1. titanium germanide Ti2Ge [#129]: r2SCAN atomic volume 16 Å3/atom
2. Sc2TeS2 [Immm]: HSEsol atomic volume 24 Å3/atom
3. intermetallic ThCoGa [#12]: r2SCAN atomic volume 19 Å3/atom
4. cesium neodymium iridium silicide CsNdIr4Si4 [#129]: r2SCAN atomic volume 21 Å3/atom
5. NaNbSeS [#186]: r²SCAN+rVV10 atomic volume 19 Å3/atom
6. molybdenum thallium boride Mo6TlB6 [#115]: r2SCAN atomic volume 12 Å3/atom
7. manganese platinum antimonide Mn5Pt6Sb5 [#82]: r2SCAN atomic volume 19 Å3/atom
8. zinc beryllium sulfide Zn20BeS20 [#1]: r2SCAN atomic volume 20 Å3/atom
9. intermetallic NiPt [#141]: r2SCAN atomic volume 13 Å3/atom
10. NaGd15Ti15PO48 [P1]: r²SCAN+U atomic volume 12 Å3/atom
11. SrNiBN [#129]: r²SCAN+rVV10 atomic volume 13 Å3/atom
12. B20 MnGe: r2SCAN atomic volume 14 Å3/atom
13. CaAl2SiC3 [#186]: r2SCAN atomic volume 12 Å3/atom
14. portlandite Ca(OH)2: r2SCAN atomic volume 11 Å3/atom [measured: volume 11.04 Å³/atom (diffraction)]
15. cobalt scandium chromium oxide CoScCrO4 [#74]: r2SCAN atomic volume 11 Å3/atom
16. barium niobium vanadium oxide Ba3Nb2VO9 [#164]: r2SCAN atomic volume 14 Å3/atom